Simulation summary

According to LDA, the (010) surface of Be2CdZnTe3Se (Cm) (10.3 Å film) has a conduction band minimum below the vacuum level of 3.8 eV. At the PBEsol+D3(BJ) level, the (11-20) surface of wurtzite InAs (P63mc) (4.3 Å film) shows a conduction band minimum below the vacuum level of 3.6 eV. When InAs (F-43m) is measured, the electron affinity is 4.9 eV. At the PBE level, the (10-10) facet of AlIn5N6 (P31m, trigonal) (slab thickness = 15.8 Å) shows a conduction band minimum below the vacuum level of 4.8 eV. According to PBEsol, Cd on the Ga site (Cd_Ga) (site 4 of 4) in a sheet of ordered GaSe0.75S0.25 (1/16 substitution) (remark: doubtful) has a conduction band minimum below the vacuum level of 5.5 eV. According to PBEsol+D3, a sheet of In2SeS (P21/m) (1 layer) has a conduction band minimum below the vacuum level of 3.8 eV. According to r²SCAN, the (010) surface of CaF2 (Pnma) (7.1 Å film) has a conduction band minimum below the vacuum level of 0.8 eV. At the vdW-DF2 level, the (0 1 0) facet of M'-yttrium tantalate (P2/c, monoclinic) (slab thickness = 16.3 Å) shows a conduction band minimum below the vacuum level of 3.7 eV. At the PBEsol level, the (10-10) surface of PbCdTe2 (R-3m) (7.8 Å film) shows a conduction band minimum below the vacuum level of 4.1 eV. At the r²SCAN level, the (11-20) facet of ordered In0.6Ga0.2Al0.2P (R3m, rhombohedral) (slab thickness = 8.1 Å) shows a conduction band minimum below the vacuum level of 3.9 eV. At the LDA level, the (0 1 0) facet of K2PdO2 (Immm, orthorhombic) (slab thickness = 10.5 Å) shows a conduction band minimum below the vacuum level of 2.2 eV. According to HSE06@PBE, the (10-10) facet of 2H-silicon carbide (P6_3mc, hexagonal) (d_slab = 10.7 Å, hydrogen termination) has a conduction band minimum below the vacuum level of 1.8 eV. At the HSE06@PBE level, the (0 1 0) facet of In2AlP3 (Cc, monoclinic) (slab thickness = 7.0 Å) shows a conduction band minimum below the vacuum level of 3.5 eV. According to rev-vdW-DF2, the (1 1 0) facet of HfSnS4 (Imma, orthorhombic) (slab thickness = 7.7 Å) has a conduction band minimum below the vacuum level of 5.5 eV. According to PBE, the (110) surface of zinc-blende GaP (F-43m) (5.8 Å film) has a conduction band minimum below the vacuum level of 4.9 eV. In experiments on it, the electron affinity is 3.74 eV ((110) face, photoemission ionisation energy less the band gap). According to PBEsol, the (0 1 0) facet of ordered PbS0.5Se0.5 (C2/m, monoclinic) (slab thickness = 8.4 Å) has a conduction band minimum below the vacuum level of 3.4 eV. According to vdW-DF, the (1 0 0) facet of ordered Ge0.75Si0.25 (C2/m, monoclinic) (d_slab = 6.5 Å, hydrogen termination) has a conduction band minimum below the vacuum level of 3.6 eV.